DFT results

formula, symmetry, system, measured, theory, remark, result
K₅P₂Rb, P3m1, -, -, PET-OMat-S+D3(BJ) (machine-learned potential), -, Hill-averaged shear modulus GH 7.47 GPa; VRH-averaged elastic modulus E 19.23 GPa; C11 26.61 GPa; C12 13.69 GPa; C13 5.03 GPa; C33 34.62 GPa
Ca₄S₆ScY, C2/m, constrained to the Ca₄YScSe₆ lattice, -, r²SCAN, -, mean NN distance 2.849 angstrom; ⟨d⟩ from the S site to its 6 NNs 2.903 angstrom
AlHO₃Sr₂, I4mm, P = 12 GPa, -, r²SCAN, -, volume 11.8 A^3/atom
Al₃NbO₇, Cmcm, -, -, GGA-PBEsol, -, Debye temperature derived from elastic moduli 544.1 K
NbSi₂ (niobium disilicide), Cmcm, ε_biax = +1.2% in the (001) plane, unstrained NbSi2 (P6222): volume 14.60 Å³/atom (diffraction), r²SCAN, -, volume 15.3 A^3/atom
In₂O₆ScY, P1, -, -, r²SCAN, -, Debye temperature derived from elastic moduli 465.2 K
GeSiSn, P3m1, "(0001) in-plane biaxial strain of +2%, no out-of-plane cell relaxation", -, SevenNet-l3i5 (machine-learned potential), without LO-TO splitting, highest Γ-point phonon frequency 388 cm⁻¹
hexagonal tricobalt nitride, -, -, -, GGA-PBEsol, -, density of electronic states g(E) within roughly 0.2 eV on either side of the Fermi level 1.191 states/eV per atom; spin polarisation in the vicinity of the Fermi level -44.39 %; maximum local spin moment 0.858 μB
AsRhTi, F4̄3m, +2% axial strain in the [111] direction, unstrained AsRhTi (Pnma): volume 14.88 Å³/atom (diffraction), GGA-PBEsol, -, volume 16.6 A^3/atom
BaH₈PdPtSr, Cm, -, -, LDA, -, electron band mass 0.31 m_e
γ-titanium monoaluminide, -, -3% axial strain in the [001] direction, -, optB88-vdW, without LO-TO splitting, highest Γ-point phonon frequency 310 cm⁻¹
Mg₇Zn, Fm3̄m, -, -, r2SCAN+D3(BJ)+SOC, "doubtful: the k-mesh, or the interpolation on it, may be too coarse", density of electronic states g(E) within roughly 0.2 eV on either side of the Fermi level 0.426 states/eV per atom
CGe₅Si₂, P3m1, -, -, r²SCAN, -, enthalpy of formation 0.28 eV atom⁻¹
AgCoNi₂, R3̄m, -, -, EAM (force field), -, bulk modulus B0 128 GPa
HfZrAsP, P-6m2, -, -, r²SCAN, -, phonon-limited basal-plane resistivity at 300 K 22.92 uOhm cm; phonon-limited electrical resistivity ρc at 300 K 38.18 uOhm cm; e-ph coupling constant 0.178; conduction-electron mean free path at 300 K 12.23 nm
AgRbTe, P6̄m2, constrained to the CsAgTe lattice, -, r²SCAN, -, calculated band gap Eg 0.62 eV
CoPSe (cobalt phosphoselenide), Pmn2₁, -, -, PBEsol+DMFT, -, maximum long-time d-shell magnetic moment in the paramagnetic phase 0.000 μB; largest equal-time local magnetic moment of any d shell 1.318 μB; quasiparticle mass renormalization 1.159
LaPb₃Pt, I4mm, -, -, GGA-PBEsol, -, lowest optical phonon frequency at Γ (imaginary shown as negative) 29.46 cm⁻¹
As₃GaP₄Sb₆, R3m, constrained to the In₆GaP₄As₃ lattice, -, SevenNet-l3i5 (machine-learned potential), without LO-TO splitting, highest Γ-point phonon frequency 270 cm⁻¹
2H-TaS2, P63/mmc, -, -, rev-vdW-DF2, -, density of electronic states g(E) within roughly 0.2 eV on either side of the Fermi level 0.788 states/eV per atom
Al₅Nb, P6₃22, -, -, AM05, -, density of electronic states g(E) within roughly 0.4 eV on either side of the Fermi level 0.573 states/eV per atom
Au₂CdGeS₃Se, Cm, -, -, HSE, -, calculated minimum vertical band gap 1.431 eV
Cu₅In, P2/m, -, -, HSE, -, density of electronic states g(E) within roughly 0.4 eV on either side of the Fermi level 0.260 states/eV per atom
AsCuV, P4/nmm, -, -, PET-MAD-S 1.6 (machine-learned potential), -, volume 14.2 A^3/atom
zinc-blende GeSi, -, ε_biax = +2% in the (110) plane, -, AM05, -, calculated minimum vertical band gap 0.994 eV
B₄Co₆GdLa, P6/mmm, -, -, MACE-MPA-0 (machine-learned potential), -, enthalpy of formation -0.41 eV atom⁻¹
IrPtCu2Al4, P3m1, -, -, GGA-PBEsol, -, enthalpy of formation -0.59 eV atom⁻¹
Lu₃Ni₂O₆, I4/mmm, constrained to the La₃Ni₂O₆ lattice, -, HSE, doubtful, spin polarisation in the vicinity of the Fermi level 100 %; maximum local spin moment 0.594 μB
CdSnO₃ (cadmium metastannate), P2₁/m, -2.25% axial strain in the [010] direction, -, r²SCAN, -, "E(ε) − E(0) 4.450 meV atom⁻¹; σ (uniaxial, tension positive) -4.286 GPa"
Co₄FeNi₃, Im3̄m, -, -, HSE, -, density of electronic states g(E) within roughly 0.2 eV on either side of the Fermi level 0.382 states/eV per atom; spin polarisation in the vicinity of the Fermi level -16.48 %; maximum local spin moment 3.355 μB
CuGa₅Y, P4/mmm, -, -, HSEsol, -, lowest optical phonon frequency at Γ (imaginary shown as negative) 71.36 cm⁻¹
Al₃InN₆Sc₂, P3m1, -, -, PET-MAD-S 1.6 (machine-learned potential), -, Hill-averaged shear modulus GH 153.0 GPa; VRH-averaged elastic modulus E 374.5 GPa; C11 455.8 GPa; C12 137.9 GPa; C13 82.36 GPa; C33 515.9 GPa